Compound & Symmetry & System & Theory & Work function φ [eV] & experimental value \\
\hline
La2IrAgZn & P21/m & (001) surface, ending in LaAgZn over Ir & r²SCAN & 2.88 & - \\
MnP-type ruthenium monoarsenide(101) surface & - & top layer As, then As and 2 Ru & r²SCAN & 4.97 & - \\
MgZr$_{3}$N(110) surface & Pm$\bar{3}$m & top layer a half-occupied layer of Zr, then MgZrN & r²SCAN & 3.40 & - \\
NdNi2Sn2 & No. 129 & (0 0 1) slab, top layer Nd, then Sn & r²SCAN & 2.40 & - \\
ZnWN$_{2}$(0001) surface & P6$_{3}$mc & top layer Zn, then N & r²SCAN & 4.81 & - \\
Ba$_{5}$Bi$_{3}$O(001) surface & I4/mcm & top layer 1.5 Ba (out of 2 Ba), then BiO & r²SCAN+rVV10 & 2.34 & - \\
Zr$_{6}$CuO(010) surface & P$\bar{1}$ & top layer Cu, then Zr & r²SCAN & 4.01 & - \\
HfZr$_{3}$N(100) surface & Pmn2$_{1}$ & top layer 2 Zr, then HfZrN & r²SCAN & 3.09 & - \\
T2-V$_{5}$SiB$_{2}$(001) surface & - & top layer a half-occupied layer of Si, then 2 V & r²SCAN & 4.69 & - \\
Sc6RuZn5 & Cmmm & (001) surface, ending in 3 Sc over RuZn2 & r²SCAN & 3.24 & - \\
LaVGe3 & P63/mmc & (0001) surface, ending in LaGe3 over V & r²SCAN & 3.63 & - \\
2H-niobium(IV) selenide(0001) surface & - & top layer Se, then Nb & r²SCAN+rVV10 & 5.63 & NbSe2 (P63/mmc): work function 5.9 eV \\
Sc$_{3}$AlO(100) surface & Pm$\bar{3}$m & top layer Sc$_{2}$O, then ScAl & r²SCAN & 3.12 & - \\
Ti$_{2}$ZnN(0001) surface & P6$_{3}$/mmc & top layer Zn, then Ti & r²SCAN & 4.47 & - \\
TmFe4B & No. 191 & (10-11) slab, top layer a half layer of Tm, then Fe & r²SCAN & 3.66 & - \\
YCu$_{4}$In(100) surface & F$\bar{4}$3m & top layer 2 Cu, then In & r²SCAN & 4.16 & - \\
Ca$_{5}$MgIn$_{4}$(110) surface & P4/mmm & top layer Ca$_{5}$MgIn$_{4}$, then Ca$_{5}$MgIn$_{4}$ & r²SCAN & 3.13 & - \\
V$_{3}$SiC(010) surface & Cmcm & top layer a half-occupied layer of Si, then 2 V & r²SCAN & 4.78 & - \\
Gd$_{3}$Sn$_{7}$(110) surface & Cmmm & top layer Sn, then Sn and Gd & r²SCAN & 3.96 & - \\
ScPdPtGa(100) surface & F$\bar{4}$3m & top layer a half-occupied layer of PdPt, then ScGa & r²SCAN & 4.32 & - \\
LaPd$_{6}$Ga$_{4}$(0001) surface & P$\bar{6}$m2 & top layer Pd$_{3}$Ga$_{3}$, then LaPd$_{3}$Ga & r²SCAN & 4.67 & - \\
Sc$_{5}$As$_{4}$Te(011) surface & Immm & top layer a half-occupied layer of Te, then Sc & r²SCAN & 3.99 & - \\
Ni3Ir2 & R-3m & (0001) surface, ending in Ni over Ni & r²SCAN & 4.52 & - \\
Hf$_{2}$PtAl$_{3}$(01$\bar{1}$2) surface & R$\bar{3}$m & top layer a half-occupied layer of Hf, then 2 Al & r²SCAN & 3.78 & - \\